Simulation summary

Task: estimate the HSE06 hybrid DFT result for CrCl3 in R-3c.
Answer: theoretical electronic band gap 2.9 eV
As measured, CrCl3 (monoclinic layered, C2/m) has an optical gap of 3.1 eV (optical transmission).

Task: estimate the evGW@r²SCAN result for TiSnPtSe6 in Cm, #8.
Answer: theoretical electronic band gap 1.4 eV

Task: estimate the mBJ result for MgZnO2 in P3m1 (2 + 2 superlattice).
Answer: theoretical electronic band gap 3.4 eV
Measurements on MgZnO2 (alloy, P63mc) find a band gap of 4.5 eV (film).

Task: estimate the DFT (PBEsol) result for CsMgCuSe2 in Cmme, #67.
Answer: theoretical electronic band gap 2.0 eV

Q: What does HSE06 hybrid DFT give for Cs2PdS2 in Immm, #71?
A: The theoretical electronic band gap is 2.3 eV.

Task: estimate the DSH result for MgHfSiO5 in Cc, #9.
Answer: theoretical electronic band gap 8.0 eV

Q: What does HSE06 hybrid DFT give for Gd6Ga2CO in Fm-3m, #225?
A: The theoretical electronic band gap is 0.0 eV.

Task: estimate the evGW0@r²SCAN result for KTaP2 in I-42d.
Answer: theoretical electronic band gap 1.5 eV

Q: What does r2SCAN meta-GGA give for alpha-zinc diphosphide in P4_32_12, #96?
A: The theoretical electronic band gap is 1.6 eV.
In the lab, it shows a band gap of 2.22 eV (roughly, an indirect gap, at 4.2 K, by optical absorption, on a single crystal).

Task: estimate the HISS result for Nb2AuB2 in Cmmm, #65.
Answer: theoretical electronic band gap 0.0 eV

Q: What does DD-r²SCANH give for RbMgCuSe2 in Cmme, #67?
A: The theoretical electronic band gap is 4.1 eV.

Q: What does HSE06 hybrid DFT give for ScPd2 in Fddd, #70?
A: The theoretical electronic band gap is 0.0 eV.

Q: What does vdW-DF-C09 give for MgZrN2 in R-3m, #166 (under 10 GPa pressure)?
A: The theoretical electronic band gap is 0.9 eV.

Task: estimate the r²SCAN+rVV10 result for Ga3B2As5 in Imm2, #44.
Answer: theoretical electronic band gap 0.8 eV

Q: What does r²SCAN50 give for Ca4TiN4 in P-1, #2?
A: The theoretical electronic band gap is 5.0 eV.

Q: What does MS-PBEl give for InScCu2 in Immm?
A: The theoretical electronic band gap is 0.0 eV.

Task: estimate the HSE06 hybrid DFT result for Mo2TiSi3 in Amm2, #38 (-0.75% strain applied along the [010] axis).
Answer: theoretical electronic band gap 0.0 eV

Q: What does r2SCAN meta-GGA give for Y4Cu4O4SSe3 in P4mm, #99?
A: The theoretical electronic band gap is 1.8 eV.

Task: estimate the HSE06 hybrid DFT result for Ta2WMoP4 in Amm2, #38.
Answer: theoretical electronic band gap 0.0 eV

Q: What does optB88-vdW give for Zr2MoPt in Fm-3m, #225?
A: The theoretical electronic band gap is 0.0 eV.

Q: What does DFT (PBEsol) give for CdZnSe2 in R3m (-2% biaxial strain in the (0001) plane)?
A: The theoretical electronic band gap is 0.6 eV.
In experiments on unstrained CdZnSe2 (alloy, F-43m), the band gap is 2.1 eV (experimental value quoted from Adachi's 2009 compilation).

Task: estimate the HISS+SOC result for Pd6GeSi2 in P-6, #174.
Answer: theoretical electronic band gap 0.0 eV

Q: What does HSE06 hybrid DFT give for caesium tellurate in I4/mmm, #139 (keeping the Rb2TeO4 lattice)?
A: The theoretical electronic band gap is 3.0 eV.

Q: What does DFT-LDA give for CaMg2Sb2 in P-3m1, #164 (biaxially strained by +1% in the (0001) plane)?
A: The theoretical electronic band gap is 0.6 eV.

Task: estimate the DFT (PBEsol) result for Sr2BeN2 in I4/mmm.
Answer: theoretical electronic band gap 0.8 eV

Q: What does GW (G0W0@r²SCAN) give for BeCd3Te4 in I-42m?
A: The theoretical electronic band gap is 2.2 eV.

Task: estimate the HSE06 hybrid DFT result for Cu3Rh2Pt in P3m1 (on the lattice of Ru3Rh2Pt).
Answer: theoretical electronic band gap 0.0 eV

Task: estimate the WC result for CaMgAu2Sn in I-4m2, #119 (keeping the SrMgAu2Sn lattice).
Answer: theoretical electronic band gap 0.0 eV

Task: estimate the M06-SX result for GeSn10C in P3m1, #156.
Answer: theoretical electronic band gap 0.0 eV

Q: What does DFT (PBEsol) give for Ga2Se2Te in I4_1md, #109 (biaxially strained by +3% in the (100) plane)?
A: The theoretical electronic band gap is 1.4 eV.

Q: What does DFT-LDA give for RuAl in Amm2?
A: The theoretical electronic band gap is 0.0 eV.
As measured, RuAl (Pm-3m) has a band gap of 0 eV (metallic, no gap).

Task: estimate the r²SCANh result for In3Al2P3As2 in Imm2, #44 (keeping the In3Ga2P3As2 lattice).
Answer: theoretical electronic band gap 2.0 eV